Simulation summary

Measurements on unstrained Ni (Fm-3m) find a volume of 10.94 Å³/atom (293 K, diffraction). With PET-OMat-S (machine-learned potential), we obtain for hcp Ni (P6_3/mmc) (ε_[0001] = +3%, uniaxial) a volume per atom of 11.0 Å3/atom. Calculations on U2N2Te (P-3m1) with r²SCAN yield a total magnetic moment per atom of 0.80 Bohr magnetons per atom. Calculations on Ca6AlSnO2 (Fm-3m) (-1.5% (001) biaxial strain) with r²SCAN yield a volume per atom of 22.1 Å3/atom. With LDA, we obtain for Zr3Se2Te4 (P-3m1) a N(E) within ~0.2 eV of EF of 0.327 states/eV per atom. Calculations on Zr3TiSe8 (Immm) with PBEsol yield an energy per atom referenced to the Cmmm atomic arrangement of 1.131 meV per atom. With HSE06, we obtain for Ga2Sn4BiAs (C2) a N(E) within ~0.4 eV of EF of 0.057 states/eV per atom. Calculations on NiCu6 (C2/m) with MACE-MPA-0 (machine-learned potential) yield a volume per atom of 11.9 Å3/atom. Measurements on unstrained CaSnO3 (R-3) find a band gap of 4.4 eV (powder, optical absorption). With DD-r2SCANH, we obtain for CaSnO3 (R-3) (shear strain of +2.25% between the [0001] and [1-100] directions) a calculated Eg of 6.02 eV.